Cd3SSeTe (P3m1), (11-20) surface plane, 4.3 Å film
functional: hybrid DFT (HSE06)
E$_{vac}$ − E$_{CBM}$: 3.3 eV

ordered Ge$_{1.5}$Si$_{1.5}$N$_{4}$ (R3), neutral point defect $\mathrm{V_{N}}$ (next to 3 Si), simulation box of 28 atoms
functional: DFT (r2SCAN)
net μ$_{spin}$ per cell: 1 μ_B
largest local spin magnetic moment μ$_{spin}$: 0.106 μ_B

wurtzite AlN (P63mc), (10-10) surface, 10.8 Å film
functional: DFT (PBEsol)
E$_{vac}$ − E$_{CBM}$: 3.1 eV
observed: AlN (wurtzite, P63mc): electron affinity 1.9 eV (298 K)

GeBi2Se2Te2 (R-3m)
functional: optB88-vdW
atomic volume: 30 Å³/atom

Ag$_{2}$CuSn (P2$_{1}$/m), (100) slab, 9.8 Å slab
functional: r²SCAN+SOC
remark: doubtful: it includes the strain energy of another functional's geometry
surface formation energy: 0.7 J/m^2

AuPt, (110) film, approx. thickness 8 Å, Ti instead of the outermost Au
functional: DFT (PBEsol)
vacuum work function: 5.0 eV

hcp Ir (P63/mmc), neutral B interstitial, 36-atom cell
functional: MS2
electronic density of states near the Fermi level (within about 0.4 eV): 1.123 states/eV per atom

ordered Cd$_{0.5}$Zn$_{0.5}$Te (P3m1), point defect $\mathrm{Cu_{Zn}}$ (site 3 of 3), substitution level 1/9
functional: DFT (PBEsol)
calculated widest DOS gap near the Fermi level E$_{F}$: 0.407 eV
calculated energy of the lowest unoccupied state relative to the highest occupied state: 0.000 eV

Sn$_{3}$ZnO$_{4}$ (I4mm)
functional: MACE-MPA-0+D3(BJ) (machine-learned potential)
remark: doubtful: the cell is unstable against strain in DFT
elastic stiffness constant C$_{11}$: 146.0 GPa
elastic stiffness constant C$_{12}$: 16.85 GPa
elastic stiffness constant C$_{13}$: 20.06 GPa
elastic stiffness constant C$_{33}$: 31.06 GPa
elastic stiffness constant C$_{44}$: 7.38 GPa

Cu$_{2}$InGaO$_{4}$ (P-3m1), neutral point defect $\mathrm{V_{In}}$, simulation box of 32 atoms
functional: PBE+D3(BJ)
net μ$_{spin}$ per cell: 3 μ_B
largest local spin magnetic moment μ$_{spin}$: 0.228 μ_B

anatase-type SnO$_{2}$, (100) slab, 8.0 Å slab
functional: SevenNet-0+D3(BJ) (machine-learned potential)
surface formation energy: 1.1 J/m^2

ordered Hf$_{0.5}$Zr$_{0.5}$O$_{2}$ (I4$_{1}$/a), neutral point defect $\mathrm{Zr_{Hf}}$, simulation box of 24 atoms
functional: DFT (PBE)
average outward breathing displacement of the defect's nearest neighbours: 0.015 Å
largest displacement of a host atom: 0.016 Å

delta′-Ti$_{2}$N (I4$_{1}$/amd), (110) slab, 4.4 Å slab
functional: DFT (PBE)
vacuum work function: 3.2 eV

ZrPtS$_{2}$Se$_{2}$ (Pm), sheet, 1L nanosheet
functional: rev-vdW-DF2
m$_{e}$*: 0.41 m_0

KTiZr$_{2}$O$_{6}$ (Amm2)
functional: DFT (PBEsol)
magnetization M: 0.1 μB/atom

rutile VO2 (P42/mnm), (100) surface, 9.1 Å film
functional: DFT (PBEsol)
surface formation energy: 0.7 J/m^2

GeS, neutral S vacancy in a sheet, 32-atom cell
functional: DFT (PBEsol)
remark: doubtful
E$_{vac}$ − E$_{CBM}$: 3.9 eV

PbSnO2 (Imma)
functional: PBE0@PBE
calculated minimum direct band gap: 3.185 eV

hcp Ag (P6$_{3}$/mmc), (10-10) slab, 9.9 Å slab
functional: SCC-DFTB (tight binding)
electronic density of states near the Fermi level (within about 0.2 eV): 0.336 states/eV per atom

ordered SnS$_{1.25}$Se$_{0.75}$ (P1), point defect $\mathrm{P_{S}}$ (site 5 of 5), substitution level 1/10
functional: vdW-DF-C09
calculated energy of the lowest unoccupied state relative to the highest occupied state: 0.000 eV

MgSnN2 (R3m), (11-20) surface, 6.8 Å film
functional: PBE+rVV10L
calculated minimum direct band gap: 0.424 eV
observed: bulk MgSnN2 (alloy, Fm-3m): band gap 2.3 eV

Ti$_{2}$PtPdSi$_{2}$ (Pmn2$_{1}$), point defect $\mathrm{Al_{Si}}$ (next to 1 Pd, 3 Pt and 5 Ti), substitution level 1/8
functional: PET-OMat-S+D3(BJ) (machine-learned potential)
substitution energy: 0.8 eV

theta-Al$_{2}$O$_{3}$, (100) slab, 11.5 Å slab
functional: PET-OMat-S (machine-learned potential)
surface formation energy: 0.6 J/m^2
observed: Al2O3 (phase not stated): mean surface energy 0.905 J/m² (face)

Hg$_{2}$Mg$_{3}$S$_{4}$Se (R3m), (11-20) slab, 4.1 Å slab
functional: DFT (PBEsol)
ionization potential (IP): 5.8 eV

WSe2, As substituting for Se in a sheet, 1 in 24
functional: DFT (PBEsol)
remark: doubtful
substitution energy: 1.6 eV

ordered As$_{2}$S$_{1.5}$Se$_{1.5}$ (Cm)
functional: DFT (LDA)
m$_{e}$*: 0.16 m_0

LiNbO2 (P63/mmc), (11-20) surface, 5.8 Å film
functional: DFT (PBE)
remark: doubtful: it includes the strain energy of another functional's geometry
surface formation energy: 2.3 J/m^2

Hf3Zr2N5 (R-3m), neutral H interstitial, 30-atom cell, from the pure elements
functional: DFT (PBEsol)
E$_{f}$: 1.2 eV

cotunnite HfO$_{2}$ (Pnma)
functional: SevenNet-0 (machine-learned potential)
formation enthalpy: -3.5 eV/atom
observed: HfO2 (phase not stated): formation enthalpy -273.6 kcal/mol (298.15 K, combustion calorimetry)

BiSb3Se2TeS3 (Cm)
functional: PBE+D3(BJ)
formation enthalpy: -0.3 eV/atom

Pt$_{3}$PdSi$_{4}$ (Pm)
functional: DFT (PBEsol)
electronic density of states near the Fermi level (within about 0.4 eV): 0.260 states/eV per atom

Pd$_{3}$PtSe$_{8}$ (R-3)
functional: DFT (PBE)
electronic density of states near the Fermi level (within about 0.4 eV): 0.571 states/eV per atom